Simulation summary

compound & symmetry & case & method & remark & calculated lowest direct bandgap [eV] & measured \\
\hline
ordered Al$_{0.5}$In$_{0.5}$N & P2/m, no. 10 & P2/m order with 56% unlike pairs & PBEsol+D3 & - & 1.959 & Al0.5In0.5N (alloy, wurtzite, P63mc): optical gap = 2.56 eV (film, sputtered on sapphire, degenerate n-type 10^20-10^21 cm-3, Burstein-Moss shifted) \\
osmium ruthenium arsenide (OsRuAs$_{4}$) & P2/m, no. 10 & -0.75% uniaxial strain along [001] & HSE & doubtful: the step to a band edge, which was taken from another method's bands, may not hold here & 1.565 & - \\
SnGeO4 & Cmmm & - & HSE & - & 2.879 & - \\
GaLu3O6 & R3 & - & r²SCAN & - & 4.447 & - \\
lead zirconium tin oxide (Pb$_{2}$ZrSnO$_{6}$) & Pmm2, no. 25 & - & r²SCAN & - & 3.029 & - \\
Ga4AlP5 & I-4 & - & HSE06@PBE & - & 2.871 & - \\
YTaO4 & P-4m2 & on the lattice of InTaO4 & HSE06@PBE & - & 4.841 & unstrained YTaO4 (C2/c): band gap = 5.0 eV (transmittance) \\
4H-silicon & - & - & LDA & - & 1.163 & Si (Fd-3m): smallest direct gap = 3.35 eV (298 K, unstrained, E0' transition at zone centre) \\
ordered Hf$_{0.5}$Zr$_{0.5}$S$_{2}$ & Pmmn, no. 59 & - & HSE06@PBE & - & 1.761 & - \\
SnSSe & P-3m1, no. 164 & - & GW (G0W0@PBE) & - & 1.663 & - \\
Cs2IBr & Fm-3m & - & PBEsol0 & - & 5.863 & - \\
HfOS (hafnium oxysulfide) & P2$_{1}$3, no. 198 & +1.5% biaxial strain in the (001) plane & PBE0@PBE & - & 5.495 & - \\
ZrHf$_{2}$SSe$_{5}$ & P3m1, no. 156 & +1% uniaxial strain along [0001] & HSE06@PBE & - & 2.153 & - \\
normal spinel magnesium gallate & - & -2% biaxial strain in the (001) plane & HSE06@PBE & - & 5.042 & - \\
ZrSiO4 & P-6m2 & - & HSE & - & 6.347 & - \\
ordered Mg$_{0.5}$Zn$_{0.5}$Te & R3m, no. 160 & - & PW91 & - & 1.358 & - \\